DFT results

formula; symmetry; case; theory; result; lab value
Pt₆Ba₂GeAs; R3̄m; Pb_As, 1 in 4; r²SCAN; "lattice parameter along the a axis 6.791 Å; unit-cell parameter c 16.71 Å; average bond length at the dopant site (6 nearest neighbors) 2.609 Å; lattice volume change on a per-atom basis 2.303 %"; -
Al₂Ti₈C₃N₃; P3m1; Nb_Ti (site 4 of 8), 12.5% Nb; r²SCAN; "lattice parameter along the a axis 3.029 Å; unit-cell parameter c 23.66 Å; average bond length at the dopant site (3 nearest neighbors) 2.188 Å; lattice volume change on a per-atom basis 0.938 %"; -
PtNb; -; (100) film, about 9 Å thick; PBEsol; "lattice parameter along the a axis 2.774 Å; b-axis lattice constant 4.995 Å; mean NN distance 2.718 Å; geometric thickness (center to center of the outermost atoms) 6.935 Å"; -
Y2CuAs2; P63/mmc; -; r²SCAN; "lattice parameter along the a axis 4.105 Å; unit-cell parameter c 14.37 Å; mass density 6.194 g/cm³; mean NN distance 2.660 Å; min. internuclear distance 2.370 Å"; -
WSeTe; C2/m; -; r2SCAN+D3(BJ); "lattice parameter along the a axis 14.97 Å; b-axis lattice constant 3.356 Å; unit-cell parameter c 6.235 Å; mass density 9.100 g/cm³; mean NN distance 2.612 Å; β (conventional cell) 114.6 °"; -
Zr2CrIr2CuAl2; P-4m2; -; r²SCAN; "lattice parameter along the a axis 4.383 Å; unit-cell parameter c 6.556 Å"; -
Al₂PN; Cm; Zn_Al (site 2 of 4), 16.7% Zn; PBEsol; "lattice parameter along the a axis 6.096 Å; b-axis lattice constant 10.53 Å; unit-cell parameter c 5.449 Å; mean distance between the dopant and the closest atom 1.989 Å; lattice volume change on a per-atom basis -0.256 %"; -
Sc₂C; R3̄m; -; r²SCAN; "lattice parameter along the a axis 3.335 Å; unit-cell parameter c 16.55 Å"; a = 3.337, c = 16.346 Å (295 K, powder X-ray diffraction)
B2 RhAl; Pm-3m; Re substituting for Al, 1 in 16; r²SCAN; "lattice parameter along the a axis 2.991 Å; average bond length at the dopant site (8 nearest neighbors) 2.622 Å; lattice volume change on a per-atom basis 1.363 %"; -
MoSi₇C₈; P3m1; -; PBEsol; "lattice parameter along the a axis 3.085 Å; unit-cell parameter c 20.64 Å"; -
Ti4NbNi3Ge4; Pm; Cu substituting for Ni (3-fold site), 1 in 6; r²SCAN; "lattice parameter along the a axis 6.481 Å; b-axis lattice constant 3.643 Å; unit-cell parameter c 7.471 Å; average bond length at the dopant site (3 nearest neighbors) 2.454 Å; lattice volume change on a per-atom basis 0.561 %"; -
Zn₄Cd₃O₇; Cm; Ni_Zn (site 4 of 4), 1 in 8; r²SCAN; "lattice parameter along the a axis 14.43 Å; b-axis lattice constant 3.381 Å; unit-cell parameter c 8.247 Å; average bond length at the dopant site (4 nearest neighbors) 1.967 Å; lattice volume change on a per-atom basis -0.264 %"; -